Crystal; Space group; System; Functional; Result; measured
tetragonal Hf3TaMn4; No. 123; -; GGA-PBEsol; formation energy -0.18 eV/atom; -
trigonal CoPdAu2In; No. 156; -2% strain applied along the [0001] axis; PET-OMat-S (machine-learned potential); volume 18.5 Å³/atom; -
cubic Ti6IrBi; No. 200; under an applied pressure of 6 GPa; rMS-RPBEl; calculated band gap 0.00 eV; -
orthorhombic NbV2Sb; No. 40; -; GGA-PBEsol; formation energy -0.25 eV/atom; -
orthorhombic WIr2Co; No. 40; -; BEEF-vdW; "density of states within about 0.2 eV of the Fermi level 0.608 states/eV per atom; spin polarisation near the Fermi level 2.38 %; largest spin moment on one atom 0.873 μB"; -
orthorhombic CH4N2O; No. 18; under an applied pressure of 2 GPa; r2SCAN+D3(BJ); calculated band gap 5.89 eV; -
orthorhombic cadmium diphosphide; -; +2% (100) biaxial strain; r²SCAN; volume 23.9 Å³/atom; unstrained CdP2 (Pna21): volume 23.07 Å³/atom (diffraction)
triclinic C18H10S4; No. 2; under an applied pressure of 2 GPa; DD-RSH-CAM; calculated band gap 1.55 eV; -